First-principles data

Task: estimate the PBE result for BaTiO3 (barium titanate) in Amm2.
Answer: V/N 14 A^3/atom
As measured, it has a volume of 12.87 Å³/atom (diffraction).

Q: What does PET-MAD-S 1.6 (machine-learned potential) give for TaTi2Si3C6 in P3m1?
A: The V/N is 12 A^3/atom.

Task: estimate the MACE-MPA-0 (machine-learned potential) result for YTaO4 in P-4m2 (at 16 GPa) (remark: doubtful).
Answer: V/N 11 A^3/atom
When YTaO4 (P2/c) at ambient pressure is measured, the volume is 12.21 Å³/atom (diffraction).

Task: estimate the PET-OMat-S (machine-learned potential) result for PdNi3Si4 in Pm (biaxially strained by +1% in the (001) plane).
Answer: V/N 13 A^3/atom

Q: What does PBE give for MgTm4Ni in F-43m?
A: The V/N is 25 A^3/atom.

Task: estimate the PBE result for SnGe5 in P3m1 (under 3 GPa).
Answer: V/N 25 A^3/atom

Task: estimate the GFN1-xTB (tight binding) result for NaCl-type gallium nitride.
Answer: V/N 11 A^3/atom
When GaN (P63mc) is measured, the volume is 11.52 Å³/atom (diffraction).

Q: What does MACE-MPA-0 (machine-learned potential) give for AgCuSnBi in P3m1?
A: The V/N is 23 A^3/atom.